According to DFT (PBEsol), rhombohedral TiSiC2 (No. 160) (-1% biaxial strain in the (0001) plane) has a lowest optical phonon frequency at Γ (imaginary shown as negative) of 158.7 1/cm, a mean electronic dielectric constant ε∞ of 13.42 and a polarization-averaged long-wavelength refractive index of 3.663.

According to DFT (PBEsol), Sc2TiN2O2 (P-6m2) has a hole effective mass (harmonic mean over directions) of 0.413 m_0.

At the r2SCAN meta-GGA level, tetragonal Cd4SnS3Te2 (No. 107) shows an average volume per atom of 24.7 A^3/atom.

At the SevenNet-l3i5 (machine-learned potential) level, rhombohedral ordered CdSn0.5Ge0.5O3 (No. 146) shows a lowest optical phonon frequency at Γ (imaginary shown as negative) of 94.12 1/cm.

At the DFT (PBEsol) level, orthorhombic CuSn2 (No. 65) shows an average volume per atom of 21.6 A^3/atom.

According to r2SCAN meta-GGA, orthorhombic MnPtTe2 (No. 51) (+1% uniaxial strain along [100]) (remark: doubtful: it relaxed to a cell whose proportions differ from the given one's by over 8%) has a magnetic moment of 1.07 μB per atom.

According to r2SCAN+D3(BJ), orthorhombic ordered Cd0.5Zn0.5Se (No. 26) (remark: doubtful: it includes the strain energy of another functional's geometry) has a formation energy per atom of -0.75 eV per atom.

According to r2SCAN meta-GGA, monoclinic SnSSe (No. 5) has a formation energy per atom of -0.45 eV per atom.

According to DFT (PBEsol), GaN (P-6m2) has an average DOS within approximately ±0.2 eV of the Fermi level of 0.265 states/eV per atom, an avg. Fermi velocity vF of 5.012 10⁵ m/s and an E − EWZ of 926.0 meV per atom.

According to r2SCAN meta-GGA, cubic CsPbBr3 (Pm-3m) (+3% uniaxial strain along [110], other dimensions held) has a calculated min. direct gap of 1.926 eV.

According to DFT (PBE), orthorhombic ordered Ca0.5Sr0.5TiO3 (No. 38) has an electron effective mass of 0.66 m_0.

According to r2SCAN+D3(BJ)-ATM, tetragonal ordered Sr0.5Ca0.5Zr0.5Ti0.5O3 (No. 112) has an average volume per atom of 12.5 A^3/atom.

According to DFT-LDA, orthorhombic FeCoPdMn (No. 47) has an average DOS within approximately ±0.2 eV of the Fermi level of 1.046 states/eV per atom, an avg. Fermi velocity vF of 2.759 10⁵ m/s, a degree of spin polarisation around EF of -53.06 % and a maximum atom-resolved spin moment of 3.293 Bohr magnetons.

According to PBE0@PBE, ZnGa6SiN8 (Pm) (at 9 GPa) has a calculated energy gap of 4.16 eV.

In experiments on LiTaO3 (R3c), the bulk modulus is 124.6 GPa (single crystal, 298 K, constant E, Reuss value from measured single-crystal elastic constants). According to DFT-LDA, ferroelectric LiTaO3 has a bulk elastic modulus of 140 GPa.

At the DFT-LDA level, orthorhombic PdAuSn8 (No. 21) (+3% uniaxial strain along [010], other dimensions held) shows an average DOS within approximately ±0.2 eV of the Fermi level of 0.406 states/eV per atom, a total energy per atom referenced to zero strain of 5.661 meV per atom and a uniaxial tensile stress (negative in compression) of 2.446 GPa.

At the GW (G0W0 from PBE) level, trigonal Li2ZrF6 (No. 162) shows a calculated energy gap of 10.87 eV.

According to AM05, tetragonal ordered KTa0.5Nb0.5O3 (No. 123) (remark: doubtful) has an electron effective mass of 0.40 m_0.

At the MACE-MPA-0 (machine-learned potential) level, tetragonal KCu4Se3 (No. 123) shows a formation energy per atom of -0.37 eV per atom.

According to DFT (PBE), monoclinic In5GaAs6 (No. 8) (+1.2% biaxial strain in the (001) plane) has an average volume per atom of 29.1 A^3/atom.

At the vdW-DF2 level, cubic RuCuAl (No. 216) (-1.5% biaxial strain in the (111) plane) shows a total energy per atom referenced to zero strain of 1.307 meV per atom and a mean in-plane normal stress in the tension-positive convention of -1.095 GPa.

At the PBEsol+SOC level, orthorhombic ordered Zr0.5Ti0.5Si (No. 47) shows an average DOS within approximately ±0.2 eV of the Fermi level of 0.524 states/eV per atom and an avg. Fermi velocity vF of 4.401 10⁵ m/s.

At the DFT (PBEsol) level, Cd2Mn2SeTe3 (Cm) shows a formation energy per atom of -0.16 eV per atom.

Experiment gives RbCl (Fm-3m) a band gap of 8.5 eV (rock salt, mostly low-temperature values). According to HSE06@PBE, B1 RbCl has a calculated min. direct gap of 6.236 eV.

At the rev-vdW-DF2 level, trigonal WTiS2Se2 (No. 156) (at 6 GPa) shows an average DOS within approximately ±0.2 eV of the Fermi level of 0.315 states/eV per atom.

At the DFT (PBE) level, SnGe7 (Pmm2) (-0.8% biaxial strain in the (001) plane) shows a longest Sn–neighbour distance in the first coordination sphere of 2.779 angstrom and an out-of-plane strain normal to (001) of 0.378 %.

According to DFT (PBE), trigonal Ru2RhNi (No. 156) has a mass per unit volume of 11.39 g cm⁻³, a nearest-neighbor distance averaged over all atoms of 2.588 angstrom, a unit cell dimension a of 2.701 angstrom, a unit-cell parameter c of 8.393 angstrom and a mean distance between the rhodium site and the 12 closest atoms of 2.672 angstrom.

At the PBE+D3(BJ) level, monoclinic InSb3Te6 (No. 8) (+3.6% shear strain between [001] and [010]) shows an average DOS within approximately ±0.2 eV of the Fermi level of 0.104 states/eV per atom, a total energy per atom referenced to zero strain of 2.610 meV per atom and a shear stress τ of 0.746 GPa.

Experimentally, CaAl2Si2 (P-3m1) has a = 4.13, c = 7.145 Å (single crystal, single-crystal X-ray diffraction). According to DFT (PBEsol), trigonal CaAl2Si2 (No. 164) has a mass per unit volume of 2.410 g cm⁻³, a nearest-neighbor distance averaged over all atoms of 2.604 angstrom, a unit cell dimension a of 4.134 angstrom, a unit-cell parameter c of 6.994 angstrom and a mean distance between the calcium site and the 6 closest atoms of 3.005 angstrom.

At the WC level, TiTaWN3 (Pm) shows an average DOS within approximately ±0.4 eV of the Fermi level of 0.211 states/eV per atom.

At the DFT (PBE) level, orthorhombic TiVO4 (No. 65) (-3% uniaxial strain along [010]) shows an average volume per atom of 10.2 A^3/atom.

At the r2SCAN meta-GGA level, orthorhombic La2LuAl3O9 (No. 65) (at 6 GPa) shows an average volume per atom of 10.2 A^3/atom.